MoSe2, sheet
functional: r²SCAN+rVV10
E_vac − E_VBM: 5.5 eV

brownmillerite-type Sr2In2O5, under uniaxial strain of -3% in the [001] direction
functional: SevenNet-l3i5 (machine-learned potential)
strain energy per atom: 5.489 meV/atom
σ_uniaxial (tensile > 0): -3.562 GPa

TiMoN2 (P-6m2), on the lattice of ZrMoN2
functional: TPSS
computed band gap: 0.0 eV

NaMnO2 (C2/m), cell parameters taken from NaNiO2
functional: r2SCAN
mean nearest-neighbour distance: 2.006 Å
average distance from the Mn site to its 6 nearest neighbors: 2.027 Å

W3MoO12 (P4), (001) biaxial strain, ε = -0.75%
functional: MACE-MPA-0 (machine-learned potential)
remark: without LO-TO splitting
highest Γ-point phonon frequency: 1026 1/cm

Hf3ZrO8 (Pm-3m)
functional: GW (G0W0 from PBE)
computed band gap: 4.8 eV

InCuAl2O4 (P-6m2)
functional: PBE
crystal density: 5.488 g/cm3
mean nearest-neighbour distance: 1.962 Å
a-axis length: 2.911 Å
lattice parameter c: 12.22 Å
average distance from the Al site to its 6 nearest neighbors: 1.939 Å

Lu3InGaN5 (R3m)
functional: SevenNet-l3i5 (machine-learned potential)
Hill shear modulus: 81.48 GPa
polycrystalline Young's modulus (Hill): 214.2 GPa
elastic stiffness constant C11: 324.2 GPa
elastic stiffness constant C12: 153.4 GPa
elastic stiffness constant C13: 112.0 GPa
elastic stiffness constant C33: 327.8 GPa

LaCrGe3 (P6_3/mmc), (0001) biaxial strain, ε = -2%
functional: PBEsol
net magnetic moment μ: 0.2 μB per atom
lab value: unstrained LaCrGe3 (hexagonal, P63/mmc): saturation moment per atom 0.24 μB (magnetization)

W2SeO9 (P4/mmm)
functional: r2SCAN
remark: doubtful
average DOS within approximately ±0.4 eV of the Fermi level: 0.287 states/eV per atom

Ge2ZrTiO6 (Pmm2)
functional: HSE06
computed E_g^dir: 3.201 eV

LiH (P6_3/mmc)
functional: PBEsol
computed band gap: 1.5 eV

Ta3NbO10 (Pm)
functional: PBEsol
computed E_g^dir: 2.699 eV

LaTaO4 (P-4m2)
functional: r2SCAN
ΔH_f: -3.2 eV/atom

Zr10AlIn6Sn (P-31m), cell parameters taken from Zr10AlPb6Sn
functional: vdW-DF-cx
average DOS within approximately ±0.4 eV of the Fermi level: 1.004 states/eV per atom

AgInCl4 (C2/m), -0.75% biaxial strain in the (100) plane
functional: PBE+D3(BJ)
remark: without LO-TO splitting
highest Γ-point phonon frequency: 282 1/cm